Crystal & Symmetry & Functional & Bulk modulus B [GPa] & measured \\
\hline
HgAsP & R3m & r2SCAN+rVV10 & 30 & - \\
Zr2Pt9Ga & P4/mmm & DFT-r2SCAN & 238 & - \\
FeCo5 & C2/m & DFT-r2SCAN & 205 & - \\
YMg4Pt5 & P4/mmm & DFT-r2SCAN & 127 & - \\
La2MgAg3Al4 & P-4m2 & DFT-r2SCAN & 75 & - \\
Sc4SbS2 & Cmcm & DFT-r2SCAN & 91 & - \\
CsCl-type CoSi & Pm-3m & DFT-r2SCAN & 216 & CoSi (P213): bulk modulus = 207 GPa \\
Li2Ba2CeO5 & C2/m & DFT-r2SCAN & 81 & - \\
Ni7Pd5 & C2/m & DFT-r2SCAN & 185 & - \\
Ba2Pt6GeAs & R-3m & DFT-r2SCAN & 118 & - \\
ordered Hf0.75Ti0.25Te2 & R-3m & r2SCAN+rVV10 & 27 & - \\
SmAuSn & P63mc & DFT-r2SCAN & 84 & - \\
Sc4GeAsTe2 & P2/m & DFT-r2SCAN & 76 & - \\
NbCoNi4 & F-43m & DFT-r2SCAN & 223 & - \\
VPt7 & I4/mmm & DFT-r2SCAN & 259 & - \\
ordered MnSb0.5As0.5 & P-6m2 & DFT-r2SCAN & 57 & - \\
Sr2PdPt4In3 & P-4m2 & DFT-r2SCAN & 96 & - \\
HfCuSi & Pnma & DFT-r2SCAN & 165 & - \\
ZrCu2Zn & Fm-3m & DFT-r2SCAN & 137 & - \\
Ca8N4Se & F-43m & DFT-r2SCAN & 53 & - \\
Ca3LaV4O12 & Pm & r2SCAN+U & 191 & - \\
Zr10Ga6C & P-31m & DFT-r2SCAN & 118 & - \\
Ru-1212 (Ru-1212) & P4/mbm & DFT-r2SCAN & 149 & Sr2GdCu2RuO8 (tetragonal, P4/mmm): bulk modulus = 147 GPa (powder, Birch-Murnaghan fit to 32 GPa, with pressure derivative 8.5, synchrotron XRD) \\
Ni3Rh2 & Immm & DFT-r2SCAN & 229 & - \\